crystal	space group	case	functional	result	lab value
spinel Rh2MgO4	-	-	r2SCAN meta-GGA	volume per atom 11 Å^3/atom	volume 11.08 Å³/atom (diffraction)
tungsten telluride (WTe2)	-	two-dimensional crystal, -1.6% in-plane uniaxial strain perpendicular to the shortest lattice vector	DFT (PBEsol)	frequency of the lowest Γ-point optical mode (negative values denote imaginary frequencies) 122.1 1/cm	-
ordered InP0.5As0.5	I-42d	+1.5% axial strain along [001] at fixed cross-section	GFN1-xTB (tight binding)	E(ε) − E(0) 1.483 meV/atom; axial stress under uniaxial loading (tensile positive) 1.141 GPa	-
Zr2Hf4C3N3	Cm	-	DFT (PBE)	shortest center-to-vertex distance in the Zr coordination polyhedron 2.289 angstrom; largest Zr–ligand distance in the first coordination shell 2.374 angstrom	-
HgGe2Br6	P-3m1	-	rVV10	G_H 8.52 GPa; E_Hill 22.58 GPa; elastic constant C11 42.03 GPa; elastic constant C12 17.93 GPa; elastic constant C13 13.17 GPa	-
ordered W0.5Mo0.5N	Pmm2	-	DFT (PBE)	volume per atom 10 Å^3/atom	-
InGaAsSb	R3m	-	DFT-LDA	volume per atom 28 Å^3/atom	-
nickel tin antimonide (Ni3Sn2Sb2)	Cm	(001) in-plane biaxial strain of +1.5%	DFT (PBEsol)	largest Ni–ligand distance in the first coordination shell 2.856 angstrom; lattice strain Δd/d_0 of the (001) planes -1.325 %	-